DFT results

| crystal | space group | case | experiment | functional | result |
|---|---|---|---|---|---|
| Mg2NiH4 | C2/c | - | - | r2SCAN meta-GGA | net moment 0.00 μB/atom |
| TaMoC | C2/m | - | - | r2SCAN meta-GGA | shear modulus 151 GPa; Young's modulus 383 GPa |
| Ir2SnSb4Te | Pnnm | - | - | r2SCAN meta-GGA | energy of formation -0.42 eV/atom |
| LiSbS2 | R-3 | - | - | r²SCAN+D4 | energy of formation -0.78 eV/atom |
| Au2InAl2Sn | P-4m2 | - | - | r2SCAN meta-GGA | volume 21.0 Å³/atom |
| TlO(OH) | R3m | - | - | r²SCAN+rVV10 | energy of formation -0.90 eV/atom |
| Ta4Si3N8 | P63/mmc | - | - | r2SCAN meta-GGA | shear modulus 245 GPa; Young's modulus 582 GPa |
| Mo3NiSi4 (3-1-21) surface | R3 | spin polarization neglected | - | r2SCAN meta-GGA | surface energy 2.11 J/m2 |
| Mg4Hg2O3 (0001) surface | P-3m1 | - | - | r2SCAN meta-GGA | surface energy 0.61 J/m2 |
| Mg2Sc2Hf2O9 | P-3c1 | - | - | HSE06 hybrid DFT | volume 11.6 Å³/atom |
| Ca7Cd2Se3S6 | P-3m1 | - | - | an optimally tuned hybrid (PBE-based, with a spin-orbit correction) | theoretical excess of the least direct gap over the band gap, by the optimally tuned hybrid 0.36 eV |
| InGa2AlO6 | C2/c | - | - | DD-r²SCANH with spin-orbit coupling | theoretical band gap 5.25 eV |
| Sc3RuC4 | Immm | - | volume = 11.51 Å³/atom (293 K, diffraction) | r2SCAN meta-GGA | volume 11.5 Å³/atom |
| Na23Sb7S32 | C2 | (100) surface | - | r2SCAN meta-GGA | surface energy 0.26 J/m2 |
| K(HNO3)2(NO3) | P1 | - | - | r²SCAN+D3 | net moment 0.00 μB/atom |
| Rb2Te3 | Immm | - | - | r²SCAN+rVV10, harmonic | lowest optical phonon at Γ (negative if imaginary) by r2SCAN 35 cm⁻¹; highest phonon at Γ without the LO shift by r2SCAN 137 cm⁻¹; lowest phonon among the waves that double the cell (negative if imaginary) by r2SCAN -14 cm⁻¹; most imaginary phonon (negative, or 0 if there is none) by r2SCAN -14 cm⁻¹; top of the phonon spectrum by r2SCAN 151 cm⁻¹ |
| NaTlSr3O4 | R-3m | - | - | r²SCAN+rVV10 | shear modulus 36 GPa; Young's modulus 91 GPa |
| Zn4PSe2I | I-42m | - | - | HSE06 hybrid DFT | theoretical least direct gap 2.30 eV; theoretical band gap with spin-orbit coupling 2.15 eV |
| Ti2RuAu2 | I4/mmm | - | - | r2SCAN meta-GGA | volume 15.9 Å³/atom |
| NaLa23V7O44(PO4) | Pm | - | - | HSE06 hybrid DFT | volume 15.9 Å³/atom |
| LiRhAl2 | Fm-3m | - | - | r2SCAN meta-GGA | shear modulus 66 GPa; Young's modulus 169 GPa |
| Al3VO6 (010) surface | Pna21 | - | - | r²SCAN+U | surface energy 1.69 J/m2 |
| LaBS3 | Pna21 | (100) surface | - | r2SCAN meta-GGA | ionization energy 5.93 eV |
| Pt3Ge (112) surface | I4/mcm | - | - | r2SCAN meta-GGA | surface energy 1.52 J/m2 |